First-principles data

formula, space group, case, method, remark, result, measured
SrAl2C2, "P-3m1, #164", -, PET-OMAD-S (machine-learned potential), -, volume 13.9 Å³ per atom, -
Cu3C, "R-3c, #167", -, MS-B86bl, -, calculated band gap 0.00 eV, -
BiSb3SeTe5, R3m, -, B3LYP, -, calculated smallest direct gap 0.805 eV, -
SrMg2N2, P-3m1, "+1.5% uniaxial strain along [1-100], other dimensions held", DFT (PBEsol), -, calculated smallest direct gap 1.749 eV, -
NbWSi2C4, "P3m1, #156", -, PET-OMAD-S (machine-learned potential), -, volume 11.8 Å³ per atom, -
Al4PNSb2, "P-4m2, #115", -, HSE06 hybrid DFT, doubtful, calculated smallest direct gap 0.251 eV, -
SnAgIn, "P4/nmm, #129", -, DFT (PBEsol), without LO-TO splitting, top optical phonon 127 cm⁻¹, -
Mg2ZrCu, "P4/mmm, #123", -, DFT-LDA, -, energy of formation 0.00 eV per atom, -
KInO2, "R3m, #160", -, HSE06 hybrid DFT, -, calculated smallest direct gap 3.783 eV, -
Mg5ZnS2Te4, "P3m1, #156", biaxially strained by +1.2% in the (0001) plane, PET-MAD-S 1.6 (machine-learned potential), -, "energy relative to the unstrained cell 1.977 meV/atom; mean in-plane stress, positive in tension 0.914 GPa", -
LaMg6Al2, "P4/mmm, #123", -, r2SCAN meta-GGA, -, density 2.665 g/cm³; mean distance to the nearest neighbour 2.894 Å; lattice constant a 4.561 Å; lattice constant c 10.14 Å; mean distance from the La site to its 16 nearest neighbours 3.576 Å, -
D019 Fe3Ga, -, biaxially strained by +0.8% in the (10-10) plane, HSE06 hybrid DFT, doubtful, volume 13.2 Å³ per atom, unstrained Fe3Ga (Pm-3m): volume 12.45 Å³/atom (diffraction)
Ca2H3Br, P-3m1, -, r2SCAN+D3(BJ), -, static permittivity 12.6, -
InGaAlVAs4, "Pm, #6", -, HSE06 hybrid DFT, -, net moment 0.25 μB per atom, -
Zr4TeSe7, P3m1, -, r2SCAN+D3(BJ), -, highest zone-centre vibration of the computed cell 255.6 cm⁻¹; energy of mixing from ZrTe2 and ZrSe2 in the P-3m1 structure 5.448 meV/atom, -
Sc2Ge2Se7, "C2/m, #12", -, rSCAN, doubtful: it includes the strain energy of another functional's geometry, energy of formation -0.83 eV per atom, -